Q: What does PET-MAD-S 1.6 (machine-learned potential) give for WMoCSi [Pmm2]?
A: The volume is 12.9 Å³ per atom.

Q: What does HSE06 give for Na₃TaSe₄ [I4̄2m]?
A: The volume is 32.6 Å³ per atom.

Task: estimate the rMS-RPBEl result for TiCrIr₆ [P4/mmm].
Answer: volume 13.8 Å³ per atom

Task: estimate the LDA result for Tl2PtBr5F [I4mm].
Answer: volume 25.9 Å³ per atom

Task: estimate the LDA result for B1 InN.
Answer: volume 12.3 Å³ per atom
As measured, InN (P63mc) has a volume of 15.39 Å³/atom (diffraction).

Task: estimate the PBEsol result for wurtzite CdTe ((112̄0) biaxial strain, ε = +1%).
Answer: volume 34.5 Å³ per atom
Experimentally, unstrained CdTe (F-43m) has a volume of 34.01 Å³/atom (diffraction).

Q: What does PET-OMAD-S (machine-learned potential) give for Cu₂ZnSnS₄ [P4̄2m] ((001) biaxial strain, ε = -2.4%)?
A: The volume is 19.1 Å³ per atom.
Measurements on unstrained Cu2ZnSnS4 (I-4) find a volume of 20.02 Å³/atom (293 K, diffraction).

Q: What does r²SCAN+SOC give for CuGaW2O6 [R3] (+0.8% biaxial strain in the (0001) plane)?
A: The volume is 10.5 Å³ per atom.

Q: What does LDA give for 4H-Ag [P6₃/mmc] (under uniaxial strain of +1.2% in the [112̄0] direction)?
A: The volume is 16.1 Å³ per atom.
In the lab, unstrained Ag (P63/mmc) shows a volume of 18.04 Å³/atom (diffraction).

Task: estimate the PBEsol result for TiV3 [P4/mmm].
Answer: volume 13.7 Å³ per atom

Task: estimate the r²SCAN+rVV10 result for ScRhFeCd [F-43m].
Answer: volume 16.2 Å³ per atom

Task: estimate the PBEsol result for Mn₃B₄ [Immm].
Answer: volume 7.7 Å³ per atom
In the lab, Mn3B4 (Immm) shows a volume of 8.24 Å³/atom (diffraction).

Q: What does PET-OMat-S (machine-learned potential) give for FeAl [Imma]?
A: The volume is 12.5 Å³ per atom.
Experiment gives FeAl (Pm-3m) a volume of 12.32 Å³/atom (diffraction).

Task: estimate the r²SCAN+D3(BJ) result for ZnBeSe₂ [I4̄2d].
Answer: volume 19.4 Å³ per atom

Q: What does LDA give for Nb₂Ru [P3̄m1]?
A: The volume is 15.9 Å³ per atom.

Q: What does r2SCAN give for CaSn₂ [Cmcm]?
A: The volume is 27.6 Å³ per atom.

Q: What does r2SCAN give for Be4S3O [Amm2]?
A: The volume is 12.9 Å³ per atom.

Q: What does MS0 give for Sc3Se2S [Immm]?
A: The volume is 19.8 Å³ per atom.

Q: What does r2SCAN give for Al₃PAsSb [Cm]?
A: The volume is 24.0 Å³ per atom.

Task: estimate the PET-MAD-S 1.6 (machine-learned potential) result for antiperovskite La₃AlC.
Answer: volume 27.7 Å³ per atom

Task: estimate the PBEsol result for TaFeIr₂ [I4̄m2] (remark: not the ground state).
Answer: volume 13.9 Å³ per atom

Q: What does r2SCAN give for FeRh₄Ge₃ [P4/mmm]?
A: The volume is 13.9 Å³ per atom.

Task: estimate the r²SCAN+rVV10 result for NbTaV [Imma].
Answer: volume 16.8 Å³ per atom

Q: What does WC give for Ba₄Se₃Te [I4/mmm] (under uniaxial strain of -0.5% in the [110] direction)?
A: The volume is 37.0 Å³ per atom.

Q: What does r2SCAN give for Hf₂NbRh₆Zn₃ [Immm]?
A: The volume is 14.9 Å³ per atom.

Task: estimate the PBEsol result for Cu₂SiS₃ [Cmc2₁] ((010) biaxial strain, ε = +2.25%).
Answer: volume 17.5 Å³ per atom

Q: What does HSE06+D3(BJ) give for In₃GaSe₂S₂ [R3m] (at a pressure of 6 GPa)?
A: The volume is 22.7 Å³ per atom.

Task: estimate the HSE06 result for Z-phase TaCrN [P4/nmm] (-1.5% biaxial strain in the (001) plane).
Answer: volume 10.7 Å³ per atom

Q: What does LDA give for alpha-PbO ((110) biaxial strain, ε = -1.5%)?
A: The volume is 18.9 Å³ per atom.
In the lab, unstrained PbO (P4/nmm) shows a volume of 19.68 Å³/atom (77 K, diffraction).

Task: estimate the r2SCAN result for La₂HfZrO₇ [Cm] (at a pressure of 15 GPa).
Answer: volume 12.6 Å³ per atom

Task: estimate the HSE06 result for NbPt₂ [Immm] ((001) biaxial strain, ε = -0.8%).
Answer: volume 15.5 Å³ per atom
As measured, unstrained NbPt2 (Immm) has a volume of 15.60 Å³/atom (diffraction).

Q: What does vdW-DF-cx give for ZnO [P3m1]?
A: The volume is 11.9 Å³ per atom.
Experiment gives ZnO (P63mc) a volume of 11.90 Å³/atom (293 K, diffraction).